Simulation summary

1. tetragonal ordered Hf₀.₂₅Zr₀.₇₅O₂ [P4̄m2]: mBJ conduction-band effective mass 1.17 m_e
2. WFe2Ni [P4/mmm], +1.6% biaxial strain in the (001) plane: LDA near-Fermi-level density of states (DOS, window half-width ≈ 0.2 eV) 0.904 states/eV per atom, mean magnitude of the group velocity on the Fermi surface 2.697 10⁵ m/s, largest atomic spin magnetic moment 0.000 μB
3. monoclinic C₉H₃Cl₂NO₂S [C2/c]: HSE06+D3 calculated band gap Eg 3.7 eV
4. monoclinic GaAl₂BN₄ [P2/m]: r²SCAN0 calculated band gap Eg 4.2 eV
5. tetragonal Ti-Ni-Ga compound TiNi₂Ga [P4/mmm], -0.8% biaxial strain in the (001) plane: r²SCAN near-Fermi-level density of states (DOS, window half-width ≈ 0.2 eV) 0.732 states/eV per atom, mean magnitude of the group velocity on the Fermi surface 3.096 10⁵ m/s, elastic strain energy 1.055 meV/atom, ⟨σ∥⟩ (tension positive) -1.702 GPa
6. Pt3AgAu [Cm], Cm order: GGA-PBEsol ΔEf 0.0 eV per atom
7. tetragonal Zr₂V₄TaMoGe₄ [I4mm]: PET-OMAD-S (machine-learned potential) (remark: without LO-TO splitting) highest phonon wavenumber at q = 0 (without LO–TO splitting) 312 cm^-1
8. trigonal InSiO₃ [P3̄1m], -3% uniaxial strain along [1-100], other dimensions held: mBJ mh* (harmonic average over directions) 1.240 m_e
9. monoclinic ordered RbNaLiSb₀.₅P₀.₅ [Pm]: GGA-PBEsol optical absorption threshold at 10 per micron 1.757 eV, reflectivity at 589 nm 35.35 %, index of refraction n for 589 nm light 3.541, extinction coefficient at 589 nm 1.135, index of refraction n for 193 nm light 0.883, extinction coefficient at 193 nm 0.984
10. monoclinic MgCs₂SiTeSe₃ [Cm]: r²SCAN ΔEf -1.1 eV per atom
11. cubic barium tantalum oxide BaTaO₃ [Pm3̄m]: SevenNet-l3i5 (machine-learned potential) polycrystalline longitudinal elastic wave velocity vl 5.763 km s⁻¹, S-wave velocity of the polycrystalline material 3.001 km s⁻¹, Debye temperature from elastic wave velocities 413.9 K
12. rhombohedral iridium boride Ir₄B [R3̄m], on the lattice of Pt4B: LDA near-Fermi-level density of states (DOS, window half-width ≈ 0.2 eV) 1.018 states/eV per atom
13. tetragonal GaAl₄N₂As₃ [I4̄m2]: GGA-PBEsol bulk modulus K 103 GPa
14. Nb12As3P [Fm-3]: r²SCAN theoretical density 8.561 g/cm3, mean nearest-neighbor separation 2.620 Å, lattice parameter a 10.21 Å, ⟨d⟩ from the Nb site to its 14 NNs 2.966 Å
15. cubic Ta-Zn compound TaZn₇ [Fm3̄m], +3% uniaxial strain along [111], other dimensions held: optB88-vdW near-Fermi-level density of states (DOS, window half-width ≈ 0.2 eV) 0.312 states/eV per atom
16. orthorhombic Rh-Sn compound RhSn [Pnma], +2.4% biaxial strain in the (100) plane, other dimensions held: r²SCAN calculated band gap Eg 0.0 eV
17. monoclinic Ti₅Se₃S [Cm]: GGA-PBEsol near-Fermi-level density of states (DOS, window half-width ≈ 0.2 eV) 0.722 states/eV per atom
18. trigonal Sn₂VSe₅Te [P3m1]: r²SCAN+rVV10 theoretical density 5.905 g/cm3, mean nearest-neighbor separation 2.681 Å, lattice parameter a 3.781 Å, lattice constant c 18.42 Å, ⟨d⟩ from the V site to its 6 NNs 2.570 Å
19. monoclinic C₂₂H₁₆N₂ [P2₁/c], at 1 GPa: PET-OMAD-S+D3(BJ) (machine-learned potential) mean atomic volume 9 Å³ per atom; vs experiment: C22H16N2 (P21/c) at ambient pressure: volume = 10.29 Å³/atom (120 K, diffraction)
20. hexagonal ordered EuZnGe₀.₅Sn₀.₅ [P6̄m2]: GGA-PBEsol theoretical density 7.638 g/cm3, mean nearest-neighbor separation 2.789 Å, lattice parameter a 4.478 Å, lattice constant c 7.839 Å, ⟨d⟩ from the Eu site to its 12 NNs 3.245 Å
21. rhombohedral ordered Sn₀.₃₇₅Ge₀.₆₂₅ [R3m]: MACE-MPA-0 (machine-learned potential) ΔEf 0.1 eV per atom
22. trigonal vanadium sulfide V₅S₆ [P3̄1c]: HSE calculated band gap Eg 0.0 eV
23. SC16 gallium arsenide [Pa3̄]: LDA mean atomic volume 20 Å³ per atom; vs experiment: GaAs (F-43m): volume = 22.59 Å³/atom (diffraction)
24. trigonal molybdenum chromium aluminum carbide MoCr₃Al₂C₂ [P3m1]: AM05 mean atomic volume 11 Å³ per atom